hexagonal AlB$_{2}$ in P6/mmm, No. 191 (-1.5% biaxial strain in the (0001) plane) was studied in AM05, where its density of states N(E) averaged over approximately E$_{F}$ ± 0.2 eV equals 0.123 states/eV per atom.
β-Cu$_{2}$O$_{7}$P$_{2}$ was studied in PBEsol, where its density of states N(E) averaged over approximately E$_{F}$ ± 0.4 eV equals 0.180 states/eV per atom, its DOS spin polarization near E$_{F}$ equals -18.00 % and its highest spin magnetic moment among all atomic sites equals 0.599 μ_B.
Within PBEsol, cubic F$_{6}$PdRb$_{2}$ in Fm$\bar{3}$m, No. 225 (-3% biaxial strain in the (001) plane, other dimensions held) is found to have an average nearest-neighbor distance of 2.150 angstrom, a distance from rubidium to the closest atom in its first coordination shell of 2.943 angstrom and a maximum first-shell Rb–neighbour separation r$_{max}$ of 2.985 angstrom.
orthorhombic ordered Hf$_{0.5}$Zr$_{0.5}$NbN$_{2}$ in Pmmm, No. 47 was studied in MACE-MPA-0 (machine-learned potential), where its lowest zone-center optical phonon frequency (negative if imaginary) equals -61.30 cm-1.
γ-GaSe (+1.5% biaxial strain in the (0001) plane) was studied in GW (G0W0 from PBE), where its calculated smallest valence-to-conduction band gap at the same k-point equals 1.288 eV. As measured, unstrained GaSe (R3m) has a band gap of 2.0 eV.
cubic In$_{3}$La in Pm$\bar{3}$m, No. 221 was studied in PBE, where its θ$_{D}$ from elastic constants equals 216.7 K. In the lab, it shows a Debye temperature of 170 K (AuCu3 type, calorimetric, fit to heat capacity over 7-300 K).
orthorhombic AlB$_{7}$N$_{8}$ in Pmm2, No. 25 was studied in PBE+D3(BJ), where its a equals 2.576 angstrom, its cell length b equals 13.31 angstrom, its unit-cell parameter c equals 4.530 angstrom, its crystal density equals 2.296 g/cm^3 and its average nearest-neighbor distance equals 1.477 angstrom.
Within TPSS, LaYO3 in P3m1 (+2.4% biaxial strain in the (0001) plane) (remark: doubtful) is found to have a harmonic mean of the directional hole effective masses of 1.227 m0.